[SevenNet-0 (machine-learned potential)] ordered Cd₀.₅Zn₀.₅Se₀.₅Te₀.₅ in R3m, Cu-for-Cd substitution (Cu_{Cd}), 1 of 7 replaced: substitution energy E_sub = 1.0 eV
[HSE06@PBE] 3R-ZrCl₂ in R3m, free-standing 2D crystal, N = 2 layers: ionization potential = 4.1 eV
[PET-OMAD-S (machine-learned potential)] Sn₃SbAs₂ in Immm (remark: doubtful: the cell and its end members may not have kept one structure): ΔE_mix vs. Fm3̄m SnAs and Fm3̄m SnSb = 20.54 meV per atom
[DFT (r2SCAN)] ordered Ta₀.₂₅Nb₀.₇₅Se₂ in P2/m, neutral Se monovacancy (V_{Se}) (site 3 of 4), 24 atoms per supercell, pure elements as reference: ΔE_f = 2.9 eV
[DFT (PBE)] wurtzite CdSe (101̄0) surface in P6₃mc, t_film = 11.2 Å (remark: doubtful: it includes the strain energy of another functional's geometry): surface energy γ = 0.2 J/m²
[PBE+D3(BJ)] Ga₃SeS₂ in C2/m, free-standing 2D crystal, N = 2 layers: calculated band gap = 1.8 eV
[DFT (r2SCAN)] MnP-type PdSi, Zn-for-Si substitution (Zn_{Si}), 1 of 16 replaced: electronic density of states near the Fermi level (within about 0.4 eV) = 0.247 states/eV per atom
[DFT (PBEsol)] low-temperature Ti₃Na₂Cl₈, neutral Na monovacancy (V_{Na}) (site 1 of 2), 26 atoms per supercell, pure elements as reference: ΔE_f = 1.2 eV
[SCAN] CdAg3 in Pm-3m (remark: doubtful: it includes the strain energy of another functional's geometry): mixing energy relative to Cd and Ag in the Fm3̄m structure = -56.51 meV per atom
[DFT (PBEsol)] ZrTiO4 in Cmmm: cell volume per atom = 12 Å³/atom
[DFT (PBEsol)] PdCo₃ (100) surface in Imm2, t_film = 6.4 Å: surface energy γ = 2.5 J/m²
[DFT (PBE)] Mg2CdZn3O6 in P3m1, N substituting for O (site 5 of 6), 1 in 18: length of lattice vector a = 3.330 Å, cell parameter along the c axis = 16.24 Å, mean distance between the dopant and its 4 nearest neighbours = 2.103 Å, per-atom volume change ΔV/V_0 = 0.044 %
[AM05] ordered Ta₁.₅Nb₀.₅VN₃ in P3 (remark: doubtful: it includes the strain energy of another functional's geometry): ΔE_mix vs. P31m TaNbN₂ and P31m TaVN₂ = 5.862 meV per atom
[optB88-vdW] CdSiSeTe₂ in R3m: cell volume per atom = 27 Å³/atom
[B3LYP] zinc-blende AlP in F4̄3m, neutral Al monovacancy (V_{Al}), 54 atoms per supercell (remark: doubtful: the step to a band edge, which was taken from another method's bands, may not hold here): calculated widest band gap in the vicinity of the Fermi level = 1.430 eV, calculated energy gap between occupied and unoccupied states = 1.430 eV [experimental value: undoped AlP (zincblende, F-43m): band gap 2.49 eV (0 K, indirect)]
[DFT (LDA)] MoTe2 in P21/m, sheet, 2 layers: work function = 4.7 eV [experimental value: MoTe2 (1T' (monoclinic), P21/m): work function 4.5 eV (film, UPS)]
[DFT (PBEsol)] ordered Al₀.₇₅In₀.₂₅N in Pm3̄m: volumetric mass density = 5.444 g cm⁻³, mean nearest-neighbor separation = 2.125 Å, length of lattice vector a = 4.251 Å, average distance from Al to its 6 nearest neighbors = 2.125 Å, average distance from In to its 6 nearest neighbors = 2.125 Å
[DFT (r2SCAN)] ordered W₀.₂₅Mo₀.₇₅Se₀.₅Te₁.₅ in Pm, free-standing 2D crystal, layer count 1 (remark: doubtful): work function = 4.9 eV
[DFT (PBEsol)] InGa2AsP2 in P4mm: calculated band gap = 0.0 eV
[DFT (PBEsol)] delafossite AlAgO₂ (112̄0) surface in R3̄m, t_film = 4.4 Å: CBM depth below vacuum = 4.1 eV
[DFT (PBE)] BiBaLi in P6̄2m: formation enthalpy = -0.8 eV atom⁻¹
[DFT (PBEsol)] CdZnSe2 in P3m1, P substituting for Se (next to 3 Cd and 1 Zn), 1 in 18: calculated widest band gap in the vicinity of the Fermi level = 0.529 eV, calculated energy gap between occupied and unoccupied states = 0.000 eV [experimental value: undoped CdZnSe2 (alloy, F-43m): band gap 2.1 eV (experimental value quoted from Adachi's 2009 compilation)]
[DFT (PBE)] Ti₂ZrN₃ (010) surface in Immm, t_film = 8.8 Å: mean nearest-neighbor separation = 2.096 Å, extent of the slab's atomic coordinates along the surface normal = 6.646 Å, minimum atomic pair distance r_min = 2.023 Å
[LDA (VWN)] PbMgO₂ in P4mm (remark: doubtful: it includes the strain energy of another functional's geometry): ΔE_mix vs. P4/nmm PbO and P4/nmm MgO = 60.76 meV per atom
[WC] B1 PbTe (001) surface, t_film = 12.9 Å (remark: doubtful: the k-points may have missed a band edge, or a crossing of bands): CBM depth below vacuum = 3.5 eV [experimental value: PbTe (Fm-3m): electron affinity 4.6 eV]
[DFT (PBE)] M'-type TaYO₄ (010) surface, t_film = 16.6 Å: mean nearest-neighbor separation = 1.978 Å, extent of the slab's atomic coordinates along the surface normal = 15.66 Å, minimum atomic pair distance r_min = 1.856 Å
[DFT (LDA)] SnSi₂Ge₃ (010) surface in Imm2, H-passivated thin film, t = 12.0 Å: ionization potential = 4.3 eV
[PET-MAD-S 1.6+D3(BJ) (machine-learned potential)] trirutile-type TiLi₂F₆: formation enthalpy = -3.5 eV atom⁻¹
[DFT (PBE)] Ta₂ZrCaO₈ in C2, neutral Ta monovacancy (V_{Ta}) (site 2 of 2), 24 atoms per supercell (remark: doubtful): net spin magnetic moment per cell = 5 μ_B, maximum atom-resolved spin moment = 0.630 μ_B
[DFT (LDA)] Bi4S3Te3 in Cm: harmonic mean of the directional hole effective masses = 0.426 mₑ
[PBE+D3(BJ)] ordered Sn₀.₃₇₅Si₀.₁₂₅Ge₀.₅ in P3m1, neutral Ge monovacancy (V_{Ge}) (site 2 of 4), 32 atoms per supercell: calculated energy gap between occupied and unoccupied states = 0.000 eV
[MACE-MPA-0 (machine-learned potential)] TiBr₂Cl₂ in C2 (remark: doubtful: it includes the strain energy of another functional's geometry): ΔE_mix vs. C2/c TiCl₄ and C2/c TiBr₄ = -3.700 meV per atom